Calculated properties

At the DFT-PBE level, a (001)-oriented film of elemental iron (Fe) (around 8 angstroms thick, outermost iron swapped out for cobalt) shows a calculated bandgap energy of 0.00 eV.

At the DFT-PBEsol level, Ni₂Fe₂AsP (R3̄m, rhombohedral) shows a lattice constant a of 3.717 Å, a lattice constant c of 18.26 Å, a ρ_calc of 7.639 g/cm^3, a mean NN distance of 2.247 Å and a shortest nearest-neighbor distance of 2.219 Å.

At the DFT-PBE level, FeLiP(100) (P4/nmm, tetragonal) (3.6 Å slab) (remark: doubtful) shows a DOS near E_F (about ±0.2 eV) of 1.006 states/eV per atom.

According to DFT (LDA), phenacite-type trigermanium tetranitride (remark: doubtful: it includes the strain energy of another functional's geometry) has a formation enthalpy of -0.46 eV atom⁻¹. Experimentally, Ge3N4 (phase not stated) has a formation enthalpy of -65.3 kJ/mol, or -0.0967 eV/atom (298 K).

At the HSE06@PBE level, Al₂GaAs₂P(112̄0) (P3m1, trigonal) (7.9 Å slab) shows an EA of 3.88 eV.

At the DFT-PBEsol level, the (010) surface of Ca2Ge2Se3Te3 (Cm) (9.6 Å film) shows an EA of 3.98 eV.

At the GLLB-SC level, MgCd2ZnS4 (P3m1) shows a calculated bandgap energy of 2.95 eV.

According to DFT (r2SCAN), Cd₄S₂SeTe(010) (Cm, monoclinic) (8.6 Å slab) has an ionization potential of 5.96 eV.

At the DFT-PBE level, rutile VO2 (P42/mnm) shows a DOS near E_F (about ±0.2 eV) of 0.465 states/eV per atom, a spin polarization P close to the Fermi level of 97.70 % and a largest local spin magnetic moment μ_spin of 1.180 μB.

At the DFT (LDA) level, the point defect V_Pb (q = 0) (3-fold site) in Ti₂SnPb₃O₉ (P1, triclinic) (45-atom supercell, referenced to the pure elements) (remark: doubtful: it relaxed to a cell whose proportions differ from the given one's by over 8%) shows an E_f of 4.38 eV.

According to WC, MgBaSi(100) (P4/nmm, tetragonal) (4.6 Å slab) has an EA of 1.58 eV.

According to DFT (LDA), the (100) surface of InBi (P4/nmm) (7.3 Å film) (remark: doubtful) has a DOS near E_F (about ±0.2 eV) of 0.513 states/eV per atom.

At the DFT-PBE level, the (100) surface of NbTa (Cmmm) (4.9 Å film) (remark: doubtful: it includes the strain energy of another functional's geometry) shows a surface energy σ of 2.36 J m-2.

At the LAK level, TiZrO4 (P21/c) shows a CBM effective mass of 1.09 mₑ.

According to MACE-MPA-0 (machine-learned potential), GaAl₂In₃N₆(010) (Cm, monoclinic) (5.0 Å slab) has a surface energy σ of 1.50 J m-2.

According to PBE0@PBE, MoSSe (P3̄m1, trigonal) has a calculated bandgap energy of 1.32 eV. In experiments on MoSSe (P3m1), the band gap is 1.96 eV (film, 1 layer, 13 K, scanning tunnelling spectroscopy).